DFT results

compound & symmetry & case & theory & remark & result & measured \\
\hline
In2B3P5 & Imm2 & using the Ga2B3P5 cell parameters & DFT-r2SCAN & - & density of states within about 0.2 eV of the Fermi level 0.049 states/eV per atom & - \\
TiNb3 & Fm-3m & - & DFT (LDA) & - & density of states within about 0.2 eV of the Fermi level 1.757 states/eV per atom; mean Fermi velocity 4.193 10⁵ m/s & - \\
LaCoNiP2 & I-4m2 & - & HSE12 & doubtful: it relaxed to a cell whose proportions differ from the given one's by over 8% & density of states within about 0.2 eV of the Fermi level 0.290 states/eV per atom; spin polarisation near the Fermi level -0.57 %; largest spin moment on one atom 1.861 μB & - \\
Zn2Si & Fm-3m & - & DFT (LDA) & - & density of states within about 0.2 eV of the Fermi level 0.218 states/eV per atom; mean Fermi velocity 10.21 10⁵ m/s; shear modulus (Hill average) 23.24 GPa; Young's modulus (Hill average) 64.15 GPa; elastic constant C11 110.9 GPa; elastic constant C12 78.61 GPa & - \\
Hf2TiN & P63/mmc & - & DFT-PBEsol & - & density of states within about 0.2 eV of the Fermi level 0.911 states/eV per atom; shear modulus (Hill average) 85.73 GPa; Young's modulus (Hill average) 217.4 GPa; elastic constant C11 290.9 GPa; elastic constant C12 114.8 GPa; elastic constant C13 72.83 GPa & - \\
Y5SbBi4 & Immm & - & DFT-HSE06 & - & density of states within about 0.2 eV of the Fermi level 0.097 states/eV per atom & - \\
MgSc2C & R-3m & on the lattice of MgSc2O & optB86b-vdW & - & density of states within about 0.2 eV of the Fermi level 0.793 states/eV per atom; mean Fermi velocity 2.442 10⁵ m/s & - \\
MgZn5 & P-6m2 & using the MgAl5 cell parameters & DFT-r2SCAN & - & density of states within about 0.2 eV of the Fermi level 0.282 states/eV per atom; Drude plasma energy (mean over directions) 8.447 eV; Drude plasma energy (in the basal plane) 7.570 eV; Drude plasma energy (along c) 9.972 eV; resistivity times mean free path, ρλ (mean over directions) 9.762 10⁻¹⁶ Ω m²; resistivity times mean free path, ρλ (in the basal plane) 11.44 10⁻¹⁶ Ω m² & - \\
InBPAs & Pmm2 & - & DFT-r2SCAN & - & density of states within about 0.2 eV of the Fermi level 0.019 states/eV per atom & - \\
Ti2TaNbC4 & Pmm2 & - & DFT (LDA) & - & density of states within about 0.2 eV of the Fermi level 0.300 states/eV per atom & - \\
Sr2Zn3 & P-3m1 & - & mTASK & - & density of states within about 0.2 eV of the Fermi level 0.578 states/eV per atom & - \\
Ti5Cu & Cmmm & - & SG4 & - & density of states within about 0.2 eV of the Fermi level 1.493 states/eV per atom & - \\
Nb3Rh2Pt & P4/mmm & - & DFT-HSE06 & - & density of states within about 0.2 eV of the Fermi level 0.658 states/eV per atom & - \\
TiZnAl2 & I4/mmm & - & BEEF-vdW & - & density of states within about 0.2 eV of the Fermi level 0.843 states/eV per atom; mean Fermi velocity 3.712 10⁵ m/s; Drude plasma energy (mean over directions) 4.703 eV; Drude plasma energy (in the basal plane) 4.718 eV; Drude plasma energy (along c) 4.672 eV; resistivity times mean free path, ρλ (mean over directions) 9.555 10⁻¹⁶ Ω m² & - \\
ordered YIn0.5Al0.5 & Amm2 & using the Y2InSn cell parameters & optB88-vdW & - & density of states within about 0.2 eV of the Fermi level 0.924 states/eV per atom & - \\
HfNbInAl & P4mm & - & WC+SOC & - & density of states within about 0.2 eV of the Fermi level 0.487 states/eV per atom; mean Fermi velocity 4.004 10⁵ m/s & - \\
TaPt & Amm2 & using the MoPt cell parameters & AM05 & - & density of states within about 0.2 eV of the Fermi level 0.919 states/eV per atom & - \\
CrGa2O4 & P-3m1 & - & vdW-DF2 & - & density of states within about 0.2 eV of the Fermi level 0.335 states/eV per atom; spin polarisation near the Fermi level 75.17 %; largest spin moment on one atom 3.195 μB & - \\
ordered Sn0.5Ge0.5 & P63mc & -1% uniaxial strain parallel to [0001] & DFT-PBEsol & - & density of states within about 0.2 eV of the Fermi level 0.040 states/eV per atom; energy relative to the unstrained cell 0.972 meV/atom; uniaxial stress, positive in tension -1.076 GPa & - \\
Ti3Cu4 & I4/mmm & - & HISS & - & density of states within about 0.2 eV of the Fermi level 0.305 states/eV per atom; spin polarisation near the Fermi level 4.88 %; largest spin moment on one atom 0.693 μB & ordered moment 0.17 μB (single crystal, for Ti, 5 K, single-crystal neutron diffraction) \\
SiB & R3m & using the AlB cell parameters & DFT-PBEsol & - & density of states within about 0.2 eV of the Fermi level 0.262 states/eV per atom; mean Fermi velocity 12.69 10⁵ m/s; Drude plasma energy (mean over directions) 10.54 eV; Drude plasma energy (in the basal plane) 10.24 eV; Drude plasma energy (along c) 11.11 eV; resistivity times mean free path, ρλ (mean over directions) 6.133 10⁻¹⁶ Ω m² & - \\
Y2Al & I4/mcm & - & DFT-HSE06 & - & density of states within about 0.2 eV of the Fermi level 1.153 states/eV per atom & - \\
Ba2Zn3 & P-3m1 & - & mTASK & - & density of states within about 0.2 eV of the Fermi level 0.539 states/eV per atom & - \\
Zr2Nb & I4/mmm & on the lattice of Ta2Nb & DFT-PBEsol & - & density of states within about 0.2 eV of the Fermi level 1.464 states/eV per atom; mean Fermi velocity 4.150 10⁵ m/s; Drude plasma energy (mean over directions) 7.169 eV; Drude plasma energy (in the basal plane) 7.621 eV; Drude plasma energy (along c) 6.168 eV; resistivity times mean free path, ρλ (mean over directions) 4.842 10⁻¹⁶ Ω m² & - \\
NiLi7 & Fm-3m & using the NiAg7 cell parameters & DFT-PBEsol & - & density of states within about 0.2 eV of the Fermi level 0.436 states/eV per atom; largest spin moment on one atom 0.000 μB & - \\
NbMo2 & P4/nmm & - & DFT-r2SCAN & - & density of states within about 0.2 eV of the Fermi level 0.498 states/eV per atom; Drude plasma energy (mean over directions) 6.888 eV; Drude plasma energy (in the basal plane) 7.215 eV; Drude plasma energy (along c) 6.184 eV; resistivity times mean free path, ρλ (mean over directions) 8.882 10⁻¹⁶ Ω m²; resistivity times mean free path, ρλ (in the basal plane) 8.146 10⁻¹⁶ Ω m² & - \\
WMoRu & P4/nmm & - & DFT (LDA) & - & density of states within about 0.2 eV of the Fermi level 0.707 states/eV per atom & - \\
Cu2In & C2/c & (010)-plane biaxial strain: +2.4% & PBEsol+D3(BJ) & - & density of states within about 0.2 eV of the Fermi level 0.284 states/eV per atom & - \\
BaMgAg2Al & I-4m2 & - & DFT-HSE06 & - & density of states within about 0.2 eV of the Fermi level 0.447 states/eV per atom & - \\
trinickel carbide & R-3c & (10-10) biaxial strain, ε_∥ = +2%, ε_⊥ = 0 & DFT-PBEsol & - & density of states within about 0.2 eV of the Fermi level 0.670 states/eV per atom; energy relative to the unstrained cell 10.90 meV/atom; mean in-plane stress, positive in tension 8.741 GPa & - \\
WGeSi & P-62m & using the RuGeSi cell parameters & vdW-DF3-opt1 & doubtful & density of states within about 0.2 eV of the Fermi level 0.553 states/eV per atom & - \\
YScAl4 & F-43m & - & DFT-PBEsol & - & density of states within about 0.2 eV of the Fermi level 0.640 states/eV per atom; shear modulus (Hill average) 66.83 GPa; Young's modulus (Hill average) 160.0 GPa; elastic constant C11 184.6 GPa; elastic constant C12 39.60 GPa; elastic constant C44 63.28 GPa & - \\